Simulation summary

ordered CuS₀.₅Te₀.₅ (#115), +2.4% equibiaxial strain in (100)
functional: PBEsol
average volume per atom: 20.3 A^3/atom

Ni₂PtRu₃W₂ (#69)
functional: PBEsol
average volume per atom: 13.4 A^3/atom

PbSrTe₂ (#166)
functional: MACE-MPA-0 (machine-learned potential)
average volume per atom: 37.0 A^3/atom

Al₂Se₃ (#9), +1% equibiaxial strain in (001)
functional: PBEsol+D3(BJ)
average volume per atom: 23.7 A^3/atom
measured: unstrained Al2Se3 (Cc): volume = 24.63 Å³/atom (diffraction)

Zn₄Cd₃Se₇ (#160), +2% equibiaxial strain in (0001)
functional: PBEsol
average volume per atom: 25.4 A^3/atom

NbRuP (F-43m)
functional: r2SCANh
average volume per atom: 16.3 A^3/atom

Ag₄SiGeSe₂S₄ (#8)
functional: HISS
average volume per atom: 23.0 A^3/atom

half-Heusler CuMgSb
functional: r2SCAN
average volume per atom: 19.7 A^3/atom
measured: volume = 19.55 Å³/atom (diffraction)

antiperovskite InLu₃N (#221)
functional: PET-OMat-S (machine-learned potential)
average volume per atom: 20.5 A^3/atom
measured: volume = 20.39 Å³/atom (diffraction)

GaInCu₂SeTe₃ (#1), 6 GPa
functional: r2SCAN
average volume per atom: 25.0 A^3/atom

Ni₇Au (#225)
functional: PET-OMat-S (machine-learned potential)
average volume per atom: 11.7 A^3/atom

zinc-blende GaN (#216)
functional: rVV10
average volume per atom: 12.0 A^3/atom
measured: GaN (P63mc): volume = 11.52 Å³/atom (diffraction)

ZrGe (#225)
functional: MS-B86bl
average volume per atom: 20.3 A^3/atom

Ru₅Nb (#65)
functional: MACE-MPA-0 (machine-learned potential)
average volume per atom: 14.8 A^3/atom

NiCo (#221)
functional: PET-OMat-S (machine-learned potential)
average volume per atom: 10.9 A^3/atom

BeSr₂N₂ (#139)
functional: r2SCAN
average volume per atom: 17.2 A^3/atom